DFT results

Crystal & Symmetry & Case & experimental value & Functional & Calculated minimum direct band gap [eV] \\
\hline
ZnO & P6$_{3}$mc, hexagonal & - & ZnO (adamantine, P63mc): band gap 3.3 eV (300 K) & HSE06@PBE & 2.470 \\
YScAl$_{2}$O$_{6}$ & P2$_{1}$/c, monoclinic & - & - & PBEsol0 & 5.583 \\
InGaTe$_{2}$ & P$\bar{6}$m2, hexagonal & (0001) in-plane biaxial strain of -0.8% & - & r2SCANh & 1.336 \\
C40 CrSi$_{2}$ & - & - & smallest direct gap 0.67 eV (optical absorption) & HSE & 1.631 \\
wurtzite GaAs & - & shear strain of +4.5% between the [11$\bar{2}$0] and [1$\bar{1}$00] directions & unstrained GaAs (F-43m): band gap 1.4 eV (300 K) & GGA-PBEsol & 0.220 \\
SnWO$_{5}$ & Pm, monoclinic & - & - & GGA-PBEsol & 0.873 \\
ZrSi$_{2}$O$_{6}$ & C222, orthorhombic & [100] axis strained uniaxially by +2% & - & optB88-vdW & 5.196 \\
Ge$_{2}$ZrHfO$_{6}$ & Amm2, orthorhombic & with the lattice vectors of Ge$_{2}$ZrTiO$_{6}$ & - & r²SCAN & 3.337 \\
InGa$_{3}$Al$_{2}$As$_{6}$ & Cm, monoclinic & - & - & PBE0@PBE & 1.486 \\
beta-BiI & C2/m & +2.4% biaxial strain in the (100) plane & unstrained BiI (C2/m): band gap 0.09 eV (ARPES) & HSE06@PBE & 0.865 \\
ordered In0.25Ga0.25Al0.5P & Cm & -3% (001) biaxial strain & - & HSE06@PBE & 2.385 \\
BN & P$\bar{6}$m2, hexagonal & (0001) in-plane biaxial strain of +1% & BN (hexagonal (h-BN), P63/mmc): smallest direct gap 6.4 eV (film, 300 K, photocurrent spectroscopy) & GW (G0W0 from PBEsol) & 6.016 \\